According to r2SCAN meta-GGA, ZrPt [Pm-3m] has a L* value of 83, a CIE 1976 a* coordinate of -5, a CIELAB b* of 45 and a CIELAB chroma of 45.

According to r2SCAN+rVV10, Rb3SnSb3 [Cm] has an average atomic basin volume of rubidium from Bader analysis of 32.3 Å^3, an average atomic basin volume of tin from Bader analysis of 38.3 Å^3 and an average atomic basin volume of antimony from Bader analysis of 49.2 Å^3.

According to r2SCAN meta-GGA, AgPdSc [#63] has a volume-normalised absorption cross-section of a small spherical particle in water over 400–700 nm of 17 μm²/μm³ and a volume-normalised absorption cross-section of a small spherical particle in water over 700–1350 nm of 7.8 μm²/μm³.

According to r2SCAN meta-GGA, CALYO (CaYAlO4) [#107] has a heat of formation of -3.50 eV per atom.

According to r2SCAN meta-GGA, Au4Ba2Ge5 [#69] has an occupation n_5p per Ba atom of 6.0, a Ba 5p-band center vs. E_F (occupied states) of -13.79 eV, an occupation n_5d per Au atom of 9.6, an Au 5d-band center vs. E_F (occupied states) of -5.05 eV, an occupation n_4s per Ge atom of 1.7 and a Ge 4s-band center vs. E_F (occupied states) of -8.17 eV.

According to r2SCAN meta-GGA, CaGa4O8Sr [#44] has an occupation n_4s per Ga atom of 0.5, an occupied Ga 4s band centre relative to the VBM of -4.98 eV, an occupation n_4p per Ga atom of 0.8, an occupied Ga 4p band centre relative to the VBM of -2.90 eV, an occupation n_2p per O atom of 5.1 and an occupied O 2p band centre relative to the VBM of -1.64 eV.

According to r2SCAN+rVV10, C4H17N2O12P3Zn2 [Pc] has a NN H–O separation of 1.01 Å, a NN N–H separation of 1.03 Å, a NN H–C separation of 1.09 Å, a NN P–O separation of 1.50 Å and a NN Zn–O separation of 1.90 Å.

According to r2SCAN meta-GGA, IrY2Zn [#225] has a volume per atom of 20.9 A^3/atom.

According to HSE06 hybrid DFT, F8RhZn2 [#12] has a largest unsigned sphere-projected magnetic moment among rhodium sites of 0.61 μB.

According to r2SCAN+rVV10, AlAsGa2Se3 [#8] has a rate of change of the band gap with pressure of 114 meV/GPa, a calculated volumetric deformation potential of the energy gap of -5.30 eV, a calculated V(∂E_g^dir/∂V) of -5.09 eV and a bulk modulus of 46.4 GPa.

At the r2SCAN meta-GGA level, Ag2Pd5 [#166] shows a plasma energy of 4.34 eV, a root mean square (RMS) electron velocity on the Fermi surface of 3.46 ×10⁵ m/s, a product of resistivity and mean free path of 12.4 ×10⁻¹⁶ Ω m², a minimum plasma frequency of 4.02 eV, a maximum plasma frequency of 4.91 eV and a ρλ product along the best axis of 11.9 ×10⁻¹⁶ Ω m².

At the r2SCAN+rVV10 shifted to the HSE06 gap level, C13H15ClN2O [P21] shows a photon energy at which the direct absorption coefficient reaches 1 μm⁻¹ of 3.56 eV, a calculated energy difference ΔE (absorption onset minus band gap) of 0.10 eV, a photon energy at which the direct absorption coefficient reaches 10 μm⁻¹ of 3.74 eV, a coefficient of direct absorption for 589 nm light of 0.00 per μm and an ideal PCE at 0.5 μm absorber thickness (direct transitions only) of 1.1 %.

At the r2SCAN meta-GGA level, O4SiSm2Te [#14] shows an occupation n_5s per Te atom of 1.7, an occupied Te 5s band centre relative to the VBM of -10.25 eV, an occupation n_5p per Te atom of 4.7 and an occupied Te 5p band centre relative to the VBM of -1.70 eV.

At the r2SCAN meta-GGA level, As4CuIr3Sr2 [#115] shows a heat of formation of -0.62 eV per atom.

According to r2SCAN meta-GGA, Ba3Pd4Zn2 [#12] has a volume-normalised absorption cross-section of a small spherical particle in water over 400–700 nm of 21 μm²/μm³ and a volume-normalised absorption cross-section of a small spherical particle in water over 700–1350 nm of 7.4 μm²/μm³.

At the r2SCAN meta-GGA level, Ba4O8RhSb [#65] shows a Pugh's ductility index (B/G) of 1.95, a speed of sound (longitudinal) of 5.29 km/s, a transverse speed of sound of 2.92 km/s, a v_m of 3.25 km/s, a Debye temperature θ_D of 386 K and a glass limit of κ_lat of 0.98 W/(m K).

According to r2SCAN+rVV10, aluminum sulfide (Al2S3) [#36] has a heat of formation of -1.25 eV per atom. When Al2S3 (P61) is measured, the formation enthalpy is -724 kJ/mol (single crystal, 298 K).

According to r2SCAN meta-GGA, NiPd2Te2 [#72] has a shear modulus of 27.2 GPa, an elastic modulus of 74.6 GPa, a Poisson's ratio (μ) of 0.37, a crystallographic density D_x of 9.37 g/cm³, a bulk modulus of 92.6 GPa and an A_U of 0.74.

According to r2SCAN+rVV10, metaarsenic acid (HAsO3) [#14] has a hole eff. mass (10° from c) of 4.5 m_0, a hole effective mass along b of 8.2 m_0 and a hole eff. mass (10° from bc-plane normal) of 17 m_0.

At the r2SCAN meta-GGA level, Ba3CeHf2O9 [P-3m1] shows a volume per atom of 15.5 A^3/atom.

According to r2SCAN+U, Mg3O14Si4V2 [#15] has an electron effective mass of 34.00 m_0.

According to r2SCAN meta-GGA, BaInSn [#156] has an occupation n_5s per Sn atom of 1.4, a Sn 5s-band center vs. E_F (occupied states) of -7.47 eV, an occupation n_5p per Sn atom of 3.2 and a Sn 5p-band center vs. E_F (occupied states) of -2.27 eV.

At the r2SCAN+rVV10 level, AsGeTe [#52] shows a rate of change of the band gap with pressure of -281 meV/GPa, a calculated volumetric deformation potential of the energy gap of 4.55 eV, a calculated V(∂E_g^dir/∂V) of 6.02 eV and a bulk modulus of 16.2 GPa.

According to r2SCAN meta-GGA, Ba2CeBe2P4 [C2/m] has an electron effective mass of 9.60 m_0.

According to r2SCAN meta-GGA, Au2Hf [#139] has a bare conduction-electron plasma energy E_p of 3.33 eV, a minimum unscreened plasma energy over polarizations of 2.83 eV, an energy of the lowest plasmon mode of 11.03 eV, a solar absorptance α_s (opaque) of 50 %, a luminous transmittance of a 10 nm thick film of 24 % and a hyperbolic bandwidth of 0.00 eV.

At the r2SCAN meta-GGA level, AgCaGeNi [#129] shows a resistivity × MFP, worst axis of 20.3 ×10⁻¹⁶ Ω m².

At the r2SCAN+U level, CuK2O12P4 [#9] shows a μ_0M_s of 0.045 T.

According to r2SCAN+rVV10, CsNa2Bi [Pmmn] has an electron DOS mass m_de of 0.11 m_0, a 300 K effective density of conduction-band states N_C of 8.8e+17 per cm³, an energy offset of the second conduction band from the first of 0.84 eV, an effective hole mass of 0.82 m_0, a hole DOS effective mass of 2.5 m_0 and a N_v at 300 K of 9.7e+19 per cm³.

According to r2SCAN meta-GGA, zircon-type ZrSiO4 has a shear modulus of 106 GPa, an elastic modulus of 276 GPa, a Poisson's ratio (μ) of 0.30, a crystallographic density D_x of 4.63 g/cm³, a bulk modulus of 223 GPa and an A_U of 1.1. Experimentally, ZrSiO4 (I41/amd) has a shear modulus of 109 GPa (zircon, single crystal, 298 K, isotropic average, nonmetamict), a Young's modulus of 210 GPa (zircon), a Poisson's ratio of 0.25 (zircon, 298 K), a density of 4.65 g/cm³ (zircon) and a bulk modulus of 230 GPa (zircon, tetragonal, earlier measurement).

At the r2SCAN meta-GGA level, N3ZnZr6 [#11] shows a plasma energy of 2.35 eV, a root mean square (RMS) electron velocity on the Fermi surface of 2.72 ×10⁵ m/s, a product of resistivity and mean free path of 26.8 ×10⁻¹⁶ Ω m², a minimum plasma frequency of 1.59 eV, a maximum plasma frequency of 3.17 eV and a ρλ product along the best axis of 16.0 ×10⁻¹⁶ Ω m².

According to r2SCAN meta-GGA, Ge3InY4 [#25] (remark: metallic, and in good metals electrons carry most of the heat) has a Pugh's ductility index (B/G) of 1.50, a speed of sound (longitudinal) of 5.01 km/s, a transverse speed of sound of 2.97 km/s, a v_m of 3.29 km/s, a Debye temperature θ_D of 340 K and a glass limit of κ_lat of 0.73 W/(m K).

According to r2SCAN meta-GGA, Ni4Sc2Zn3 [#64] has an occupation n_3d per Sc atom of 2.0, a Sc 3d-band center vs. E_F (occupied states) of -2.23 eV, an occupation n_3d per Ni atom of 9.0, a Ni 3d-band center vs. E_F (occupied states) of -1.95 eV, an occupation n_3d per Zn atom of 9.9 and a Zn 3d-band center vs. E_F (occupied states) of -7.41 eV.